Be2Cd2ZnTe5 (R3m) by hybrid DFT (HSE06) -> computed direct band gap 2.166 eV
Ba2Mn2FeCoP4 (C222) by DFT (r2SCAN) -> lattice parameter a 5.397 Å, b 12.35 Å, c 5.397 Å
FeRh2Sn (I4/mmm) by rev-vdW-DF2 (remark: not the ground state) -> formation energy -0.23 eV atom⁻¹
In2GaAl2P5 (I-4m2) by DFT (PBEsol) -> volume per atom 22.2 Å3/atom
CaRuPdIn (F-43m) by hybrid DFT (HSE06) (remark: without LO-TO splitting) -> highest-frequency Γ mode without LO–TO splitting 231 cm-1
SnZn3Se3Te (P3m1) by hybrid DFT (HSE06) (remark: doubtful: it includes the strain energy of another functional's geometry) -> formation energy -0.60 eV atom⁻¹
Ti5SnIn2O2 (I4/mmm) by r2SCAN+D3(BJ) (remark: doubtful: the cell and its end members may not have kept one structure) -> alloy formation enthalpy from the Pm-3m parent compounds Ti3InO and Sn3InO 14.54 meV/atom
rock-salt TaC (Fm-3m), -0.8% biaxial strain in the (110) plane by hybrid DFT (HSE06) -> volume per atom 10.9 Å3/atom; vs experiment: unstrained TaC (Fm-3m): volume 11.04 Å³/atom (diffraction)
ordered Ga0.5Al0.5P (R-3m) by PET-OMAD-S (machine-learned potential) -> wavenumber of the lowest-lying optical phonon at the Brillouin zone centre (negative if imaginary) 54.79 cm-1
MgAl2SeS2Te (P1) by DFT (r2SCAN) -> static dielectric constant ε0 7.5
InCdBiCl6 (P312) by hybrid DFT (HSE06) (remark: doubtful) -> conduction-band effective mass 1.01 m0
wurtzite BeO (P63mc), +3.6% uniaxial strain along [1-100], other dimensions held by revM11 -> computed direct band gap 15.23 eV; vs experiment: unstrained BeO (P63mc): band gap 10.5 eV (300 K, average over anisotropy)